First-principles data

crystal, space group, case, method, remark, calculated band gap [eV], lab value
Cs2SI3ClBr2, Fmm2, -, HISS+SOC, -, 1.68, -
Pb3Sn2SeTe4, I4mm, +1.2% uniaxial strain along [100], r²SCAN+rVV10, -, 0.18, -
AgRhGeS4, Imma, on the lattice of AgRhSnS4, GW (G₀W₀@r²SCAN), -, 1.30, -
Ba3SrCu4Sb4, C2/m, -, HSE06, doubtful, 0.36, -
As4Se3Te3, Cm, -3% biaxial strain in the (100) plane, GLLB-SC, -, 0.80, "unstrained As2Se1.5Te1.5 (alloy, amorphous): optical gap 0.94 eV (optical absorption edge)"
La2Pd2PBiO2, P4mm, at 5 GPa, HSE06, -, 0.00, -
CuAu-I GaAlAs2, -, -, HSE06@PBE, -, 1.78, -
Hf2CP, P63/mmc, -, HISS+SOC, -, 0.00, -
YInSc2Te2, P4mm, -, HSE06, -, 0.00, -
CZGSe (Cu2ZnGeSe4), I-4, on the lattice of Cu2ZnSnSe4, HISS+SOC, -, 1.19, "unstrained Cu2ZnGeSe4 (I-4): band gap 1.38 eV (powder, diffuse reflectance)"
FrLiHgSe2, I-4m2, -, HSE06, -, 1.59, -
Cd4SnS4Te, R3m, -, HSE06, -, 0.00, -